Calculated properties

* spinel-like CoLiO₂: HSE06 ΔHf -1.70 eV/atom [measured: CoLiO2 (R-3m): formation enthalpy = -678.1 kJ/mol (powder, 298 K, high-temperature oxide melt drop solution calorimetry)]
* BePbO₃ in C2/m: r2SCAN ΔHf -1.59 eV/atom